DFT results

Ba2SrPbHf4O12 (I4/mmm) was studied in HSE06@PBE, where its theoretical E$_{g}$ equals 5.34 eV. Ru (at a pressure of 10 GPa) was studied in LDA, where its theoretical E$_{g}$ equals 0.00 eV. When Ru (hexagonal, P63/mmc) at ambient pressure is measured, the band gap is 0 eV (a metal, no gap). chalcopyrite InCuSe$_{2}$ was studied in PBEsol+D3(BJ), where its theoretical E$_{g}$ equals 0.00 eV. Measurements on InCuSe2 (I-42d) find a band gap of 1.04 eV (chalcopyrite, single crystal, 300 K, spectroscopic ellipsometry). WTa5N6 (C2/m) was studied in LDA, where its theoretical E$_{g}$ equals 0.00 eV. Within PBEsol+D3(BJ), Zn$_{5}$MgO$_{6}$ (R3) (+3% (10-10) biaxial strain) is found to have a theoretical E$_{g}$ of 1.02 eV. In3GaSe4 (I-42m) was studied in vdW-DF2, where its theoretical E$_{g}$ equals 0.00 eV. Within GW (G0W0 from PBE), Pb$_{2}$BrI$_{3}$ (P3m1) is found to have a theoretical E$_{g}$ of 3.15 eV. Within HSE06@PBE, SnZn$_{2}$GeO$_{6}$ (R3) (+3% [0001] uniaxial strain, lateral dimensions fixed) is found to have a theoretical E$_{g}$ of 2.89 eV.